DFT results

HSE06 gives Zn3Hg4STe6 in Cm a calculated energy gap of 0.69 eV. r2SCAN gives the (0001) surface of hexagonal YH3O3 (slab thickness = 7.0 Å) a γ_surf of 0.69 J m-2. r2SCAN gives Ga substituting for Ge (site 2 of 2) in HfGe3O8 in C2/m (1 in 9) a calculated largest gap near E_F of 2.934 eV and a calculated energy of the lowest unoccupied state relative to the highest occupied state of 0.000 eV. HSE06 predicts that a neutral Y-on-Pt antisite in Y2Pt2Bi in P4/mbm (30-atom cell, from the pure elements) (remark: doubtful: it includes the strain energy of another functional's geometry) has a formation energy E_f of 3.04 eV. v2-sregTM predicts that a (10-10) film of GaPt2Y (around 11 Å in thickness, indices relative to the ordered structure's axes) has a DOS within ~0.2 eV of E_F of 0.481 states/eV per atom. When GaP (P63mc) is measured, the band gap is 2.19 eV (nanostructure, film, 10 K, photoluminescence excitation). HSE06@PBE gives the (11-20) surface of wurtzite gallium(III) phosphide in P63mc (slab thickness = 5.7 Å) a calculated lowest direct bandgap of 2.223 eV. HSE06 gives Co5Hf4Y in P4/mmm a net spin moment of 0.42 Bohr magnetons per atom. HSE06 predicts that the (001) surface of V4Rh in C2/m (15.7 Å film) has a calculated energy gap of 0.00 eV.